[revPBE] GeSSe, two-dimensional crystal, ε_biax = -3% in plane: calculated band gap = 0.00 eV
[SevenNet-0 (machine-learned potential)] tetragonal ZnO (zinc monoxide) (space group P4_2/mmc): lowest zone-center optical phonon frequency (negative if imaginary) = 116.9 cm^-1
[PET-MAD-S 1.6 (machine-learned potential)] tetragonal BaTiO3 (space group P4mm): atomic volume = 12.9 Å^3/atom [experiment: volume = 12.85 Å³/atom (diffraction)]
[LDA] rhombohedral ZnAlPS (space group R3m): harmonic mean of the directional hole effective masses = 0.362 mₑ
[AM05] rhombohedral LaScB2S6 (space group R-3): electron band mass = 1.02 mₑ
[PBE] rhombohedral CaPd2ZrSn2 (space group R3m): DOS within ~0.2 eV of EF = 0.738 states/eV per atom
[PBE+D3(BJ)] ordered AlTe0.5Se0.5, two-dimensional crystal: calculated band gap = 1.58 eV
[PBEsol] trigonal CdCuO2 (space group P3m1), +2.4% axial strain in the [0001] direction: lattice parameter a = 3.306 Å, lattice parameter c = 11.45 Å, theoretical density = 6.373 g/cm^3, average nearest-neighbor distance = 2.024 Å, shortest bond length from O to its first coordination sphere = 1.911 Å, largest O–ligand distance in the first coordination shell = 2.208 Å
[PET-MAD-S 1.6 (machine-learned potential)] tetragonal SrAl4 (space group I4/mmm), +1.5% axial strain in the [001] direction: strain energy per atom = 1.227 meV per atom, applied uniaxial stress (σ > 0 for tension) = 1.208 GPa
[PBE] hexagonal ordered W0.5Mo0.5Co3 (space group P-6m2), -1% axial strain in the [0001] direction: lattice parameter a = 5.115 Å, lattice parameter c = 4.046 Å, theoretical density = 11.47 g/cm^3, average nearest-neighbor distance = 2.492 Å, shortest bond length from Mo to its first coordination sphere = 2.527 Å, largest Mo–ligand distance in the first coordination shell = 2.558 Å
[PBE] hexagonal Ca5As3H (space group P6_3/mcm), (0001) biaxial strain, ε = -2%: harmonic mean of the directional hole effective masses = 0.178 mₑ, strain energy per atom = 8.262 meV per atom, average in-plane stress (σxx + σyy)/2 (tensile > 0) = -2.878 GPa
[r2SCAN] trigonal BaSr2Ti3O9 (space group P-3m1), (0001) in-plane biaxial strain of +1%, no out-of-plane cell relaxation (remark: doubtful: the result may have an error that comes from the set-up or the analysis): electron band mass = 0.63 mₑ